First-principles data

spinel Zn2SnO4 (Fd-3m)
functional: GGA-PBEsol
bulk modulus: 167 GPa
measured: bulk modulus 150 GPa (inverse cubic spinel, 300 K, high-pressure synchrotron powder XRD)

ScAlN2 (P4/mmm, #123)
functional: GGA-PBE
lattice constant a: 3.058 Å
lattice constant c: 4.343 Å
density: 4.086 g/cm³
mean distance to the nearest neighbour: 2.162 Å
shortest distance between two atoms: 2.162 Å

MoFeP(100) slab (Pnma, #62), 8.8 Å slab
functional: GGA-PBEsol
remark: doubtful
density of states within about 0.2 eV of the Fermi level: 1.077 states/eV per atom

FeB (Pnma), (001) surface, 4.0 Å film
functional: GGA-PBEsol
mean distance to the nearest neighbour: 1.862 Å
distance between the film's outermost nuclei: 2.855 Å
shortest distance between two atoms: 1.678 Å

rock-salt LuS(001) slab, 10.6 Å slab
functional: GGA-PBEsol
work function: 2.46 eV

Cd5S4Se (R3m, #160)
functional: HSE06@PBE
calculated widest gap near the Fermi level: 1.552 eV
calculated gap between filled and empty levels: 1.552 eV

PtIn2(111) slab (Fm-3m, #225), 7.3 Å slab
functional: GGA-PBEsol
remark: doubtful
density of states within about 0.2 eV of the Fermi level: 0.567 states/eV per atom

Al2AsP (P-4m2)
functional: HSE
calculated band gap: 2.08 eV

1T-TiS2, Bi-for-Ti substitution, 1-in-9 replacement
functional: r²SCAN+D3(BJ)
substitution energy: 5.02 eV

LiTiO2 (I41/amd, #141)
functional: GGA-PBE
density of states within about 0.2 eV of the Fermi level: 0.316 states/eV per atom

KBrF6 (R-3), (11-20) surface, 7.6 Å film
functional: GGA-PBEsol
electron affinity: 4.73 eV

Hf2TiSnS8, sheet
functional: GGA-PBE
ionization potential: 6.38 eV

ZrTiN2 (R-3m, #166), Sn-for-Ti substitution, 1-in-7 replacement
functional: r²SCAN
remark: doubtful: it includes the strain energy of another functional's geometry
substitution energy: 6.36 eV

In2GaAlSb3As (Pmm2, #25)
functional: GGA-PBEsol
remark: doubtful
elastic Debye temperature: 231.2 K

cubic AlAs(110) slab, 10.1 Å slab
functional: LAK
ionization potential: 5.67 eV
measured: AlAs (F-43m): ionisation energy 6 eV

MgH2MoO5 (P-1), neutral O vacancy (site 2 of 5), 36-atom cell
functional: GGA-PBEsol
largest shift of a host atom: 0.599 Å